Calculated properties

[r2SCAN] TbBO3 [R-3c]: density = 6.00 g/cm³, energy above competing phases = 47 meV/atom
[r2SCAN] ditantalum nitride (Ta2N) [P42/mnm, No. 136], (201) surface: work function = 3.65 eV
[r2SCAN] Pt3Ge2 [Cmcm, No. 63]: density = 14.99 g/cm³, energy above competing phases = 10 meV/atom, cohesive energy = 5.40 eV/atom, states at Fermi level = 0.36 per eV per atom
[r2SCAN+rVV10] Tl2SiTe3 [P21/c, No. 14]: formation energy = -0.26 eV per atom
[r2SCAN] Ba4In2Se5 [R-3m, No. 166]: magnetic moment = 0.00 μB per atom
[r2SCAN+DMFT at 600 K with a fixed double counting, paramagnetic, with an assumed rate for phonons] FeCo4Ni2CuB4 [Pm, No. 6], double counting: fixed, bands: r2scan, kelvin: 600: resistivity at 600 K by DMFT = 100 μΩ cm
[r2SCAN+rVV10] Ge3Sb4Te3 [R3m, No. 160]: magnetic moment = 0.00 μB per atom
[r2SCAN] La3Pd6Ga2 [Im-3m, No. 229]: volume = 20.3 Å³ per atom
[r2SCAN+rVV10] Li2MgSe2 [P42/nmc, No. 137]: shear modulus = 22 GPa, Young's modulus = 56 GPa
[r2SCAN] La3AlTe6 [Cmc21, No. 36]: magnetic moment = 0.00 μB per atom
[r2SCAN+rVV10] magnesium arsenide (Mg3As2) [P42/nmc, No. 137]: volume = 23.5 Å³ per atom; vs expt.: Mg3As2 (Pn-3m): volume = 22.70 Å³/atom (diffraction)
[r2SCAN+rVV10] LiZn3AlO8H8Br4Cl2 [P1, No. 1]: formation energy = -1.34 eV per atom
[G0W0 from r2SCAN] Nd3Al5O12 [Ia-3d, No. 230], start: r²SCAN (remark: 4f levels left out): least direct gap by G0W0 from r2SCAN = 6.59 eV, excess of the least direct gap over the band gap by G0W0 from r2SCAN = 0.00 eV
[r2SCAN] BaRu4P12 [Im-3, No. 204]: spin polarisation of the current, negative for the minority spin = 0.00 %, lowest plasma frequency of any direction = 1.73 eV, highest plasma frequency of any direction = 1.73 eV, resistivity times mean free path = 56.5 10⁻¹⁶ Ω m², resistivity times mean free path, along the best axis = 56.5 10⁻¹⁶ Ω m², resistivity times mean free path, along the worst axis = 56.5 10⁻¹⁶ Ω m²
[r2SCAN] YZr3In2 [P4/mmm, No. 123]: density = 6.85 g/cm³, energy above competing phases = 85 meV/atom, cohesive energy = 4.65 eV/atom, states at Fermi level = 0.87 per eV per atom
[HSE06 with spin-orbit coupling where it matters, at 300 K] mercury(II) hexafluorosilicate (HgSiF6) [Fm-3m, No. 225]: density-of-states mass of the electrons in HSE06 = 0.59 mₑ
[r2SCAN] wurtzite magnesium telluride [P63mc, No. 186]: magnetic moment = 0.00 μB per atom
[HSE06] Ag2BeSiTe4 [I-4, No. 82]: formation energy = -0.26 eV per atom
[r2SCAN+rVV10] AuAlSnTe4 [P2/m, No. 10]: free path beyond which half of the heat is carried at 300 K by the Boltzmann equation in r2SCAN = 6.0 nm, share of the heat-carrying phonons' scattering that is by four-phonon collisions at 300 K by the Boltzmann equation in r2SCAN = 18.3 %
[r2SCAN+rVV10] NiWSe2Cl2 [P3m1]: volume = 20.2 Å³ per atom
[r2SCAN+U] Pb4Fe2Cr3Sb3O16 [Cm, No. 8]: calculated band gap = 1.57 eV
[r2SCAN] Cr3Si-type Nb3Sb: bulk modulus = 181 GPa
[Boltzmann equation in PET-MAD, on a structure that the potential relaxed and DFT didn't] Sn17Ge2 [P1], temperature: 300: mean lattice thermal conductivity at 300 K by the Boltzmann equation in a learned potential = 0.62 W/(m K), lattice thermal conductivity in its best direction at 300 K by the Boltzmann equation in a learned potential = 0.68 W/(m K), lattice thermal conductivity in its worst direction at 300 K by the Boltzmann equation in a learned potential = 0.56 W/(m K), ratio of the best direction's lattice thermal conductivity to the worst's at 300 K by the Boltzmann equation in a learned potential = 1.20, mean lattice thermal conductivity with one isotope of each element at 300 K by the Boltzmann equation in a learned potential = 0.63 W/(m K), mean width of the phonons, as a share of their frequency, at 300 K by the Boltzmann equation in a learned potential = 3.37 %
[r2SCAN] MgHfSb2O8 [Immm, No. 71]: shear modulus = 102 GPa, Young's modulus = 259 GPa
[r2SCAN] Co3Mn10N13 [C2/m, No. 12], (20-1) surface: surface energy = 1.16 J/m²
[r2SCAN] coesite (SiO2) [C2/c], temperature: 300: lattice thermal conductivity in its best direction at 300 K by the Boltzmann equation in r2SCAN = 10.38 W/(m K), mean lattice thermal conductivity with one isotope of each element at 300 K by the Boltzmann equation in r2SCAN = 8.45 W/(m K), share of the heat-carrying phonons' scattering that is by four-phonon collisions at 300 K by the Boltzmann equation in r2SCAN = 16.0 %, free path beyond which half of the heat is carried at 300 K by the Boltzmann equation in r2SCAN = 29.8 nm, lattice thermal conductivity along a at 300 K by the Boltzmann equation in r2SCAN = 9.13 W/(m K), lattice thermal conductivity along b at 300 K by the Boltzmann equation in r2SCAN = 6.47 W/(m K); vs expt.: SiO2 (quartz, P3121): thermal conductivity = 6.23 W/(m K) (single crystal, in the basal plane, 300 K)
[HSE06+D3] (SF3)(BF4) [I23]: calculated least direct gap = 7.89 eV, density = 1.22 g/cm³, energy above competing phases = 18 meV/atom
[r2SCAN] Ta3AlC2 [R3m], (0001) surface: surface energy = 2.56 J/m²
[r2SCAN] Rh3Sn2Ge [P-62m, No. 189]: density = 9.16 g/cm³, energy above competing phases = 77 meV/atom, cohesive energy = 4.91 eV/atom, states at Fermi level = 0.27 per eV per atom
[r2SCANh] RaLaGaTiO6 [R3, No. 146]: formation energy = -3.09 eV per atom
[Boltzmann equation in r2SCAN+rVV10] AuIn3Te5 [R3], temperature: 300: mean lattice thermal conductivity in r2SCAN with dispersion forces at 300 K = 0.31 W/(m K), lattice thermal conductivity in its worst direction at 300 K by the Boltzmann equation in r2SCAN = 0.31 W/(m K), ratio of the best direction's lattice thermal conductivity to the worst's at 300 K by the Boltzmann equation in r2SCAN = 1.05, mean width of the phonons, as a share of their frequency, at 300 K by the Boltzmann equation in r2SCAN = 3.22 %, share of the lattice thermal conductivity that is tunnelling between modes at 300 K by the Boltzmann equation in r2SCAN = 29.40 %
[Meep, on r2SCAN with the gap of HSE06] wurtzite InN [P63mc]: wire-grid extinction ratio at 193 nm = 34.3 dB, wire-grid transmittance at 193 nm = 28 %